According to TASK, scheelite-type SrZnF4 has a calculated band gap of 7.8 eV. At the PBEsol level, tetragonal Hf4RhCu in No. 123 shows a calculated band gap of 0.0 eV. According to HSEsol, an atomically thin sheet of hexagonal germanium diiodide (GeI2) in No. 186 (1 layer) has a calculated band gap of 2.7 eV. Experimentally, bulk GeI2 (P-3m1) has a band gap of 2.59 eV (optical measurement). At the PBEsol level, a (010)-oriented orthorhombic LaFe2C2 surface in No. 70 (8.5 Å film) shows a calculated band gap of 0.0 eV. According to HISS, a (100)-oriented tetragonal CaY2Zn2 surface in No. 127 (12.3 Å film) has a calculated band gap of 0.0 eV. At the HSE06 level, rhombohedral YFeGe2 in No. 166 (remark: not the ground state) shows a calculated band gap of 0.0 eV. At the HSE06 level, the (110) surface of In3P2Sb in Cmc21 (12.7 Å film) shows a calculated band gap of 1.6 eV. At the HSE06 level, the (10-10) surface of Pd7Cu4Ga in P-3m1 (11.0 Å film) shows a calculated band gap of 0.0 eV. According to HSE06, a (001)-oriented scheelite-type barium molybdate surface in No. 88 (9.5 Å film) has a calculated band gap of 5.6 eV. Experimentally, bulk BaMoO4 (scheelite, I41/a) has an optical gap of 4.5 eV (powder, ball-milled 5 h at 500 rpm, crystallite size 24 nm, UV-Vis absorption). At the revTPSS level, AgCuGa2Se4 in Amm2 shows a calculated band gap of 0.0 eV. At the HSE06 level, a (100)-oriented tetragonal NaMg2AlS4 surface in No. 121 (12.0 Å film) shows a calculated band gap of 3.1 eV. According to HISS, a (100)-oriented tetragonal In4GaAs5 surface in No. 82 (19.0 Å film) has a calculated band gap of 1.5 eV. In experiments on In0.8Ga0.2As (alloy, zinc blende, F-43m), the band gap is 0.56 eV (film, 77 K, photoluminescence). According to TASK, Hf2PtNiSi2 in R3m has a calculated band gap of 1.1 eV. At the PBEsol level, a (10-10)-oriented rhombohedral Ru5Co surface in No. 155 (8.0 Å film) shows a calculated band gap of 0.0 eV. According to BLYP, a (11-20)-oriented film of Mg2YAs2 (about 11 Å thick (on the ordered crystal's own axes), with Cd for the outermost Mg) has a calculated band gap of 0.0 eV. At the HSE06 level, orthorhombic Ti5NbRu6 in No. 71 shows a calculated band gap of 0.0 eV. According to r2SCAN+D3(BJ)-ATM, trigonal Y3Sb2Se in No. 164 has a calculated band gap of 0.0 eV. At the PBEsol level, a (110)-oriented cubic Mg3Gd surface in No. 225 (7.7 Å film) (remark: not the ground state) shows a calculated band gap of 0.0 eV. According to HSE06+D3(BJ), an atomically thin sheet of tetragonal Ca2FeO3Br in No. 129 (1 layer) (remark: not the ground state; doubtful) has a calculated band gap of 1.2 eV. At the HSE06 level, the (10-10) surface of MgZr6Bi2 in P-62m (13.5 Å film) shows a calculated band gap of 0.0 eV. At the HSE06 level, a (110)-oriented triclinic BaAs2Te2Se6 surface in No. 2 (8.6 Å film) shows a calculated band gap of 1.8 eV. According to HSE06, orthorhombic NbPb2 in No. 70 has a calculated band gap of 0.0 eV. According to HSE06, a (110)-oriented tetragonal MoRu2Si surface in No. 123 (4.0 Å film) has a calculated band gap of 0.0 eV. At the HSE06 level, a (110)-oriented tetragonal RuIr4 surface in No. 87 (4.3 Å film) shows a calculated band gap of 0.0 eV. At the HISS+SOC level, the (11-20) surface of InSbSnS in R3m (7.1 Å film) shows a calculated band gap of 1.1 eV. At the HSE06 level, the (100) facet of orthorhombic cobalt monogermanide (CoGe) in No. 62 (8.0 Å film) shows a calculated band gap of 0.0 eV. Experimentally, bulk CoGe (P213) has a band gap of 0 eV (metallic, no gap). According to r2SCAN, the (110) surface of Sc4RhGa3 in P4/mmm (7.0 Å film) has a calculated band gap of 0.0 eV. At the HSE06 level, monoclinic Ti4C2SnPb in No. 10 shows a calculated band gap of 0.0 eV. According to HSE06, orthorhombic Ba2PtSi in No. 38 has a calculated band gap of 0.0 eV. At the HSE06 level, the (101) surface of Ti3Pd4 in I4/mmm (9.6 Å film) shows a calculated band gap of 0.0 eV. At the HSE12s level, a (100)-oriented tetragonal YPt2Cu2 surface in No. 139 (3.7 Å film) shows a calculated band gap of 0.0 eV. At the vdW-DF2 level, tetragonal TiNb2Si2 in No. 127 shows a calculated band gap of 0.0 eV.